Simulation summary

formula, space group, case, theory, remark, static relative permittivity, observed
Ca₂MgO₃, "P-3m1, No. 164", -, PBEsol, -, 14.8, -
NaLiSrSe₂, "P3m1, No. 156", -, PBEsol, -, 10.3, -
Ir₂P₂TeS, "P2₁, No. 4", -, PBEsol, -, 21.4, -
Li₂TaBiO₆, "R3, No. 146", (0001) plane strained biaxially by +1%, PBEsol, -, 32.8, -
Li2PdH6, Fm-3m, -, LDA, -, 10.9, -
CaWO4, I41/a, -, PBEsol, -, 11.5, "static permittivity = 10.7 (powder, microwave permittivity measurement)"
Cs₃KH₄O₄, "P1, No. 1", -, PBEsol, -, 12.2, -
SnPtO₄, "I4₁md, No. 109", -, PBEsol, doubtful, 13.4, -